Calculated properties

| compound | space group | system | method | remark | mean atomic volume [Å3/atom] | measured |
|---|---|---|---|---|---|---|
| ScRb₂Cl₅ | P4/mmm | - | SCAN+rVV10 | - | 31.2 | - |
| CsTlIn2I4 | P2/m | - | PET-OMat-S (machine-learned potential) | - | 48.2 | - |
| stannite Cu2HgGeS4 | I-42m | -1.5% uniaxial strain along [110] | MACE-MPA-0 (machine-learned potential) | - | 20.4 | unstrained Cu2HgGeS4 (I-42m): volume = 19.84 Å³/atom (diffraction) |
| Ca2SeS | R-3m | - | DFT-PBEsol | - | 23.8 | - |
| rhombohedral BiBaO₃ | - | +0.8% uniaxial strain along [0001] | r²SCAN+D3(BJ) | - | 16.5 | unstrained BiBaO3 (R-3): volume = 16.52 Å³/atom (diffraction) |
| δ-WN | - | - | SevenNet-0 (machine-learned potential) | - | 10.4 | volume = 10.23 Å³/atom (diffraction) |
| GeSiC2 | R3m | -1% uniaxial strain along [0001] | GFN1-xTB (tight binding) | - | 12.1 | - |
| GaKO₂ | P6₃/mmc | - | DFT (LDA) | - | 11.5 | GaKO2 (Pbca): volume = 15.07 Å³/atom (diffraction) |
| zinc-blende MgS | - | - | DFT (LDA) | - | 22.4 | MgS (Fm-3m): volume = 17.61 Å³/atom (diffraction) |
| PbSn₃Ge₂Si₂ | C2 | - | DFT-PBEsol | - | 28.1 | - |
| Zr6C2N | P-31m | - | DFT (r2SCAN) | - | 17.0 | - |
| NiPt₇ | Fm3̄m | +1% biaxial strain in the (001) plane | r²SCAN+rVV10 | - | 14.8 | - |
| CSe₂ | Cmce | at 1.5 GPa | DFT (LDA) | - | 21.9 | - |
| MoTiS₄ | Pm | - | GFN1-xTB (tight binding) | doubtful: it relaxed to a cell whose proportions differ from the given one's by over 8% | 17.4 | - |
| eta-Sn₄Au | Ccce | - | r²SCAN+SOC | - | 25.4 | Sn4Au (Aea2): volume = 24.84 Å³/atom (diffraction) |
| BaScZn | P4/mmm | - | DFT (LDA) | - | 26.6 | - |
| Ag₂SrSiSSe₃ | P1 | - | DFT-PBEsol | - | 23.4 | - |
| GaZnAu₂La | F222 | - | DFT-PBEsol | - | 20.5 | - |
| La2NiSn3 | Pmm2 | - | HSEsol | - | 26.0 | - |
| GaHgTeI | P3m1 | - | PBEsol+D4 | - | 31.2 | - |
| Au | R3̄m | - | DFT-PBEsol | - | 17.0 | Au (Fm-3m): volume = 16.88 Å³/atom (293 K, diffraction) |
| ordered Ga₀.₇₅Al₀.₂₅As | Amm2 | - | DFT (LDA) | - | 22.2 | - |
| PdV₂BaO₈ | P3̄ | - | PET-MAD-S 1.6 (machine-learned potential) | - | 14.3 | - |
| GaHg₂CuS₄ | I4̄2m | - | optPBE-vdW | - | 23.2 | - |